Calculated properties

Formula, Space group, Case, Theory, Remark, Net moment [μB/atom], observed
W5Co, Cmmm, -2.25% uniaxial strain along [100], PBEsol, -, 0.25, -
CrPt6Cu, Fm-3m, at 4 GPa, r2SCAN, -, 0.36, -
FeCoRuGe, R3m, -, HSE06, -, 1.25, "FeCoRuGe (F-43m): saturation moment per atom = 1.25 μB (5 K, isothermal magnetisation)"
Co₂Ge, P-62m, -, r2SCAN, -, 0.81, -
MnAu2In, Pmmm, -, PBEsol+SOC, -, 0.00, -
AuGeSm, Cmc2₁, "biaxial ε∥ = -1%, (0001) plane", PBEsol, -, 0.00, -
CrPd9Au2, P4/mmm, -, r2SCAN, -, 0.30, -
Mo₂Se₈TaV, P3m1, uniaxially strained by -1.5% along [11-20], rev-vdW-DF2, -, 0.07, -
CrFI2, Immm, -, LDA, -, 0.75, -
CoFeNi₂, I4/mmm, "biaxial ε∥ = -1.2%, (001) plane", optPBE-vdW, -, 1.38, -
NdBiSbO4Br, I4/mmm, on the lattice of NdBiSbO4I, v2-sregTM, -, 0.38, -
GePt₂V, I4/mmm, -, OFR2, not the ground state, 0.32, -
CrCs₂H₆Li, P-3m1, at the lattice parameters of Rb₂LiCrH₆, mTASK, -, 0.30, -
AlF₆NiTl, P312, "biaxial ε∥ = +3.6%, (0001) plane", PBEsol+U, -, 0.22, -
PrRbSe₂, R-3m, under an applied pressure of 2 GPa, LDA (VWN), -, 0.50, -
CoFePt₂, Imm2, -, HSE06, -, 1.58, -
AlO₆RuSr₂, Fm-3m, "biaxial ε∥ = +1%, (001) plane", HSE06, not the ground state, 0.30, -
AsLiMn, P4/nmm, -, PBEsol, not the ground state, 0.90, -
AlCo₄GeMn₂, P4/mmm, -, PBEsol, -, 1.13, -
L12-ordered CoPt₃, -, "biaxial ε∥ = +2%, (110) plane", PBEsol, -, 0.76, unstrained Co0.25Pt0.75 (Pm-3m): saturation moment per atom = 0.61 μB
Co₂Mn₃PtRu₂, Fmm2, -, PBEsol, not the ground state, 0.00, -
Co₃Fe, Pmmn, under an applied pressure of 7.5 GPa, r2SCAN, -, 1.12, -
MgMnSe₂, P4/mmm, under an applied pressure of 10 GPa, r2SCAN, not the ground state, 1.23, -
CrMn₃Mo₄, P4/mmm, "biaxial ε∥ = +2%, (001) plane", PBEsol, -, 0.21, -
STe₇V₂W₂, P3m1, "biaxial ε∥ = +2%, (0001) plane", TM, -, 0.16, -
zincblende MnTe, -, -, WC, -, 2.42, -
AlMn₃Te₆, Pm, -, PBEsol, -, 0.97, -
Co₇Ir₅, P3m1, -, LDA, not the ground state, 0.85, -
CoCu₃Sc₄, P4/mmm, "biaxial ε∥ = -2.4%, (001) plane", r2SCAN, doubtful, 0.06, -
C₄Cr₂NbTa, R3m, "R3m ordered phase, 30% dissimilar pairs", r2SCAN, -, 0.55, -
Cl₆CuNiTl₂, P-3m1, -, r²SCAN+rVV10, -, 0.30, -
Mn₂MoN, R3m, "biaxial ε∥ = -2%, (11-20) plane", HSE06, -, 1.22, -